Computed values

formula, space group, case, theory, remark, result, lab value
NbPt, #38, -, MACE-MPA-0 (machine-learned potential), -, volume 17 Å³/atom, -
AlBr2, C2/m, on the lattice of GaBr2, DD-RSH-CAM, -, calculated Eg^dir 6.026 eV, -
La2RuPtSi6, Amm2, -, PET-OMat-S (machine-learned potential), -, arithmetic mean of the Voigt and Reuss shear moduli 57.23 GPa; isotropic Young's modulus in the Voigt–Reuss–Hill (VRH) scheme 146.8 GPa; highest Γ-point phonon frequency of the simulation cell 405.0 1/cm; mixing energy relative to LaPtSi₃ and LaRuSi₃ in the I4mm structure -17.32 meV/atom; Poisson's ratio (Voigt–Reuss–Hill average) 0.283; aggregate compressional wave velocity VP 5.304 km/s, -
beta-NaFeO2-type MgSiN₂, -, -, HSE06, -, calculated Eg^dir 5.980 eV, "MgSiN2 (Pna21): smallest direct gap = 6.35 eV (film, optical transmittance)"
YSH, #187, "+1.6% biaxial strain in the (11-20) plane, other dimensions held", rMGGAC, -, calculated Eg^dir 2.716 eV, -
L12 TaIr3, Pm-3m, at 6 GPa, LDA, -, density of states within about 0.2 eV of the Fermi energy 0.350 states/eV per atom; mean Fermi velocity ⟨vF⟩ 6.393 10⁵ m/s, -
NaAg₃ZrSe₄, #215, -, PBEsol, without LO-TO splitting, highest optical phonon frequency at Γ 276 1/cm, -
ordered InP₀.₇₅As₀.₂₅, #166, -, GFN1-xTB (tight binding), without LO-TO splitting, highest optical phonon frequency at Γ 285 1/cm, -
CoFI, #11, -, r²SCAN+rVV10, -, volume 21 Å³/atom, -
Pd₅PtGe₃, #38, -, PBEsol, -, aggregate compressional wave velocity VP 4.598 km/s; polycrystalline transverse sound velocity 2.002 km/s; Debye characteristic temperature from elastic data 273.9 K, -
Ir₂CdAl, #123, -, HSE03, -, elastic constant C13 158.1 GPa; elastic constant C33 267.0 GPa; elastic constant C44 119.2 GPa; Poisson's ratio (Voigt–Reuss–Hill average) 0.293; aggregate compressional wave velocity VP 4.782 km/s; polycrystalline transverse sound velocity 2.586 km/s, -
CoNi₃Si₈, #221, -1.5% uniaxial strain along [110], PBEsol, -, volume 13 Å³/atom, -
TiCd₂Sn, #123, -, r²SCAN, -, volume 20 Å³/atom, -
La₂C₂N₄IBr, #6, -, LDA, doubtful: it includes the strain energy of another functional's geometry, formation enthalpy -1.3 eV/atom, -
Mg₂Sc₂Ni, #139, +1% biaxial strain in the (001) plane, rSCAN, -, density of states within about 0.2 eV of the Fermi energy 0.497 states/eV per atom, -
TiAl₇, #225, -, HSE06, doubtful: it includes the strain energy of another functional's geometry, formation enthalpy -0.1 eV/atom, -
Rb2CsKAg4Te4, C2/m, -, PBEsol, -, direction-averaged hole mass mh (harmonic mean) 0.116 mₑ; arithmetic mean of the Voigt and Reuss shear moduli 15.04 GPa; isotropic Young's modulus in the Voigt–Reuss–Hill (VRH) scheme 38.04 GPa; highest Γ-point phonon frequency of the simulation cell 153.4 1/cm; mixing energy relative to RbKAg₂Te₂ and RbCsAg₂Te₂ in the P3̄m1 structure 6.693 meV/atom; Poisson's ratio (Voigt–Reuss–Hill average) 0.265, -
Ge₃Si₂C, #156, +0.8% biaxial strain in the (11-20) plane, SG4, -, density of states within about 0.2 eV of the Fermi energy 0.109 states/eV per atom; E_strained − E_unstrained 1.409 meV/atom; mean in-plane stress (negative in compression) 1.609 GPa, -
Sr2PdSe, R-3m, -, r²SCAN, -, average electron effective mass 0.21 mₑ, -
CaLaAlGaSi₂, #12, -, PET-OMAD-S (machine-learned potential), -, bulk modulus K 65 GPa, -
tetragonal AgGaS₂, -, -0.75% uniaxial strain along [001], N12, -, volume 21 Å³/atom, unstrained AgGaS2 (I-42d): volume = 21.15 Å³/atom (diffraction)
TiTa₄, #166, -3.6% biaxial strain in the (0001) plane, PET-OMAD-S (machine-learned potential), without LO-TO splitting, highest optical phonon frequency at Γ 218 1/cm, -
La₆InSn₃, #25, -, HSE06, doubtful: it relaxed to a cell whose proportions differ from the given one's by over 8%, calculated Eg 0.0 eV, -
Zr₄N₂SbS, #187, -, SevenNet-0 (machine-learned potential), -, wavenumber of the lowest-lying optical phonon at the Brillouin zone centre (negative if imaginary) 60.63 1/cm, -
WTaS2Se2, P-6m2, -, LDA, -, formation enthalpy -0.9 eV/atom, -
Li2TaNbO6, Imm2, -, r²SCAN, -, average electron effective mass 0.59 mₑ, -
ZrPtS₃Te, #156, +0.5% biaxial strain in the (0001) plane, rVV10, -, wavenumber of the lowest-lying optical phonon at the Brillouin zone centre (negative if imaginary) 28.48 1/cm, -
Ag2AuCoO4, Pm, -, PBEsol, -, highest Γ-point phonon frequency of the simulation cell 592.0 1/cm; largest local magnetic moment (spin contribution) 1.410 μB, -
Zr₂CN, #99, -, HSE06, doubtful: it includes the strain energy of another functional's geometry, formation enthalpy -1.5 eV/atom, -
Na₄GaI₅, #87, -, r²SCAN, -, volume 34 Å³/atom, -
HfPdGe, #186, -, HSE06, -, density of states within about 0.2 eV of the Fermi energy 0.203 states/eV per atom, -
Mg₂MoPt₃, #123, -, MACE-MPA-0 (machine-learned potential), -, formation enthalpy -0.6 eV/atom, -